DFT results

We ran Boltzmann equation in r2SCAN on GdLuO3 (space group R3c) (temperature: 300) and found that its average frequency-normalised phonon linewidth at 300 K (Boltzmann transport, r2SCAN) is 1.97 % and its relative coherence contribution to the lattice thermal conductivity at 300 K (BTE, r2SCAN) is 2.58 %.
We ran r²SCAN on MgAlAsSe (space group R3m, rhombohedral) (temperature: 300, grain: 20) and found that its c-axis phonon thermal conductivity κ_ph at T = 300 K (Boltzmann transport equation, r²SCAN meta-GGA) is 22.67 W m-1 K-1.
We ran r2SCAN+rVV10 on the (3-1-21) surface of ZnSn7O8 (space group R3, rhombohedral) (remark: perhaps lowered by a distortion) and found that its E_surf is 0.44 J m-2.
Experiment gives HgTe (F-43m) a formation enthalpy of -33.9 kJ/mol (298 K). When mercuric telluride (space group Pnma, orthorhombic) is calculated with r2SCAN+rVV10, the formation energy per atom is -0.09 eV/atom.
We ran r²SCAN on NaCl-type PaAs and found that its net magnetic moment μ is 0.00 Bohr magnetons per atom.
When rubidium auride (space group Fm-3m, cubic) is calculated with r2SCAN with independent particles and HSE06's gap, where absorption reaches 1 per μm, the E(α = 1 μm⁻¹) is 2.65 eV.
We ran Boltzmann equation in r2SCAN+rVV10 on MgPo (space group F-43m) and found that its relative coherence contribution to the lattice thermal conductivity at 300 K (BTE, r2SCAN) is 1.11 %, its ratio of κ_L in the most conductive direction to that in the least conductive at 300 K (Boltzmann transport, r²SCAN) is 1.00, its lowest directional κ_L at 300 K (r2SCAN, phonon BTE) is 8.27 W m-1 K-1, its average frequency-normalised phonon linewidth at 300 K (Boltzmann transport, r2SCAN) is 2.11 % and its Tr(κ_L)/3 at 300 K from DFT (r2SCAN) and the Boltzmann transport equation is 8.27 W m-1 K-1.
We ran r2SCAN with spin-orbit coupling on Tl2CuZnScTe4 (space group R3m, rhombohedral) (temperature: 600, doping: 19) and found that its electron inertial (conductivity) effective mass at 600 K for n = 10¹⁹ cm⁻³ is 1.37 m₀, its peak thermoelectric power factor (PF) for electrons at 600 K with a constant relaxation time of 10 fs is 32.2 μW/(cm K²), its best-axis power factor S²σ at optimal electron doping at 600 K for a relaxation time of 10 fs is 43.3 μW/(cm K²), its hole inertial (conductivity) effective mass at 600 K for p = 10¹⁹ cm⁻³ is 0.45 m₀, its maximum p-type power factor at 600 K (τ = 10 fs) is 7.8 μW/(cm K²) and its maximum p-type power factor along the best axis at 600 K (τ = 10 fs) is 11.1 μW/(cm K²).
Experimentally, GeO2 (P42/mnm) has an electronic permittivity of 4.1 (in the basal plane). We ran B3LYP on alpha-quartz germanium oxide and found that its optical permittivity ε_opt is 2.77, its frequency of the softest optical mode at the Brillouin-zone center is 115 cm-1 and its highest Γ-point phonon frequency including LO–TO splitting is 965 cm-1.
When GeNbCl8 (space group Cmmm, orthorhombic) is calculated with G0W0 from r2SCAN, the calculated minimum direct gap minus fundamental gap from G0W0, excluding exciton binding is 0.02 eV.
When Ba6Sn2OS (space group P2_1/c, monoclinic) is calculated with r²SCAN, the average volume per atom is 37.3 Å³ per atom.
We ran HSE on Cs4Mg7Ge6Sb10 (space group R3c) and found that its calculated minimum vertical gap between the valence and conduction bands is 1.12 eV.
We ran r²SCAN on GeSiO4 (space group Cmmm) (temperature: 300, grain: 20) and found that its lattice thermal conductivity along the most conductive direction at 300 K (BTE, r2SCAN) is 68.04 W m-1 K-1, its isotopically pure average lattice thermal conductivity at 300 K (r2SCAN, BTE) is 54.79 W m-1 K-1, its four-phonon scattering rate of heat-carrying phonons normalized to their total rate at 300 K (Boltzmann equation, r2SCAN functional) is 2.2 %, its phonon MFP at 50% of cumulative κ_L at 300 K from the Boltzmann transport equation with r2SCAN is 64.2 nm, its lattice thermal conductivity κ_a at 300 K from r2SCAN BTE calculations is 40.62 W m-1 K-1 and its b-axis lattice thermal conductivity at 300 K from the Boltzmann transport equation with r2SCAN is 48.35 W m-1 K-1.
We ran r2SCAN+D4 on Bi3Te4 (space group R-3m, rhombohedral) and found that its net magnetic moment μ is 0.00 Bohr magnetons per atom.
We ran r2SCAN+rVV10 with the gap of HSE06, with independent particles on In4Te7Se3 (space group Pm, monoclinic) and found that its highest principal refractive index n_max (1550 nm) is 3.70.
We ran r²SCAN on the (01-12) surface of Sr2MgTeO6 (space group R-3m, rhombohedral) and found that its IP is 4.96 eV.
When CaThTa2O8 (space group C2) is calculated with GGA-PBEsol, the net magnetic moment μ is 0.00 Bohr magnetons per atom.
We ran r²SCAN on the (3-2-12) surface of Ca3GeN3 (space group R-3, rhombohedral) and found that its E_surf is 0.86 J m-2.
When CrVO4-type VPO4 (space group Cmcm) (temperature: 300, mass of: V, mass: 109.0) is calculated with Boltzmann equation in r2SCAN, with V's mass set to 109 (remark: without scattering by spins), the phonon thermal conductivity along the b axis at T = 300 K from r²SCAN Boltzmann transport calculations with the mass of one atomic species modified is 17.39 W m-1 K-1 and the r²SCAN Boltzmann transport lattice thermal conductivity κ_lat along c at 300 K with an artificial mass for one element is 14.89 W m-1 K-1.
We ran r²SCAN on zirconium triselenide (space group P2_1/m, monoclinic) and found that its ε_elec from r2SCAN is 9.30.
We ran r²SCAN on Sn5As2Te2 (space group P-3m1, trigonal) and found that its bandwidth of hyperbolic dispersion is 0.00 eV, its CIE 1976 a,b chroma is 3, its L* is 89, its CIELAB red–green component is 3, its yellowness (b*) is -2 and its lowest principal plasma energy is 2.73 eV.
We ran r²SCAN on Sn2Ge (space group Pnna, orthorhombic) and found that its net magnetic moment μ is 0.00 Bohr magnetons per atom.
When HfSnC6 (space group P6_3mc, hexagonal) is calculated with r2SCAN, of the electrons alone, at long wavelengths, the n_max − n_min is 0.246 and the index of refraction is 2.533.
We ran r²SCAN on sodium yttrium bromide (space group P2_1/c, monoclinic) and found that its net magnetic moment μ is 0.00 Bohr magnetons per atom.